DFT (PBE) gives CoNiAl2 (Cmcm) (+2% biaxial strain in the (001) plane) a cell volume per atom of 12.2 Å³ per atom.

AM05 gives monoclinic TiNb5W2C4 (Pm, No. 6) a cell volume per atom of 13.2 Å³ per atom.

DFT (PBE) predicts that trigonal CdZnS2 (P3m1, No. 156) (biaxial ε_∥ = -1%, (11-20) plane) has a cell volume per atom of 23.1 Å³ per atom.

rVV10 gives tetragonal CaSe2 (I4/mmm, No. 139) a cell volume per atom of 26.8 Å³ per atom.

MEAM (force field) predicts that MnFe7 (P2/m) (+3% biaxial strain in the (001) plane) has a cell volume per atom of 12.3 Å³ per atom.

PET-OMat-S (machine-learned potential) predicts that CuPt-ordered InGaSb2 (biaxial ε_∥ = +2.4%, (0001) plane) has a cell volume per atom of 34.5 Å³ per atom.

PET-OMAD-S (machine-learned potential) predicts that orthorhombic RbYCdN2 (P222, No. 16) (biaxial ε_∥ = +1.2%, (100) plane) has a cell volume per atom of 24.5 Å³ per atom.

CHGNet 0.3.0 (machine-learned potential) predicts that rhombohedral CuAl (R-3m, No. 166) has a cell volume per atom of 14.0 Å³ per atom. In experiments on CuAl (C2/m), the volume is 14.03 Å³/atom (diffraction).